When MgNb2Ru3(10-11) [P-3m1] is calculated with r²SCAN, the surface energy per unit area is 2.7 J/m^2.
We ran r²SCAN on YCo3Si2 [P6/mmm] (without spin polarization) and found that its ΔHf is -0.6 eV per atom.
When Ag2BeSnTe4 [I-4] is calculated with r²SCAN, the theoretical E_gap is 0.7 eV.
We ran r²SCAN on CoNiAs2 [P-3m1] and found that its ΔHf is -0.2 eV per atom.
When Cl_Sb in ordered InSb0.75As0.25 [P-43m] is calculated with a hydrogen-like model (on r2SCAN+rVV10's band mass) (remark: a hydrogen-like estimate), the donor level below the CBM (HSE06) is 0.00 eV and the min(ET − EV, EC − ET) for the deepest defect level in HSE06 is 0.01 eV.
We ran RPBE on Zr2NiAl3(02-21) [R-3m] and found that its N adsorption energy (RPBE) is -1.84 eV.
Experimentally, CsLaZnTe3 (Cmcm) has a density of 5.248 g/cm³ (orthorhombic, 153 K, calculated from X-ray cell). When CsLaZnTe3 [Cmcm] is calculated with r2SCAN+rVV10, the crystallographic density Dx is 5.22 g/cm³, the signed distance to the hull of all other phases (positive above) is -3 meV atom⁻¹ and the E_coh is 3.72 eV per atom.
We ran r²SCAN on Ta3C [R-3m] (remark: +1.80 eV and +1.41 eV on other faces) and found that its E_ads(H) − E_ads(Cl) (r2SCAN) is 1.42 eV.
We ran HSE06+D3 on Ga36TeSe35 [P3m1] and found that its net magnetization is 0.0 Bohr magnetons per atom.
We ran r²SCAN on Mn2Fe [I4/mmm] and found that its elastic shear modulus is 40 GPa and its elastic modulus (E) is 106 GPa.
When CuHg2GaS4 [I-4] is calculated with r²SCAN, the theoretical E_gap is 0.2 eV.
When Ge64N [Cm] (without spin polarization) is calculated with r²SCAN, the crystallographic density Dx is 5.25 g/cm³, the E_coh is 3.85 eV per atom and the DOS(EF) is 0.13 per eV per atom.
When RaSr3Zr4O12 [I4mm] is calculated with r2SCAN+rVV10, the crystallographic density Dx is 6.07 g/cm³, the signed distance to the hull of all other phases (positive above) is 37 meV atom⁻¹ and the E_coh is 6.88 eV per atom.
We ran r2SCAN+rVV10 on the (0001) surface of HgAsP [R3m] and found that its surface energy per unit area is 0.2 J/m^2.
We ran r²SCAN on Ti8C2N [C2/m] and found that its B0 is 162 GPa.
When L12 NbZn3(311) is calculated with GGA-PBEsol, the E_vac − EF is 4.1 eV.
When Hf3Ni4As4(100) [Immm] (without spin polarization) is calculated with r²SCAN, the E_vac − EF is 4.2 eV.
Measurements on FeSi4P4 (P1) find a band gap of 1.18 eV (powder, diffuse reflectance). We ran r2SCAN+rVV10 on FeSi4P4 [P1] and found that its theoretical E_gap is 1.3 eV.
We ran r²SCAN on barium zinc oxysulfide [Cmcm] and found that its net magnetization is 0.0 Bohr magnetons per atom.
We ran r²SCAN on ZrTiN [Pmmn] and found that its elongation of the Wulff shape is 1.13, its flatness of the crystal's equilibrium form is 1.04, its dominant facet family's share of the equilibrium crystal shape (ECS) area is 54 %, its Wulff-averaged surface energy is 1.77 J/m^2, its energy of formation of a 5 nm nanocrystal is -1.127 eV per atom and its sphericity of the Wulff shape is 0.88.
When aluminium monoselenide [P63/mmc] is calculated with r2SCAN+rVV10, the elastic shear modulus is 18 GPa and the elastic modulus (E) is 46 GPa.
We ran r²SCAN on Sc4InN3 [P63/mmc] (face: (0 0 1)) and found that its (001) surface energy (lowest-energy termination) is 1.04 J/m^2 and its work function of the most stable (001) termination is 4.36 eV.
We ran r²SCAN on TiBe15Si16As32 [I-4] and found that its volume is 19 A^3/atom.
We ran the study of a defect (r2SCAN, against HSE06's band edges, with one trapped carrier's self-interaction removed) on Ag on Al's site in Ga3AlP4 [I-42m] and found that its ΔHf of the defect at EF = E_VBM + Eg/2 in its most favorable growth limit is 1.58 eV and its defect formation energy E_f (most stable site, EF at mid-gap, growth conditions favoring the defect) is 1.58 eV.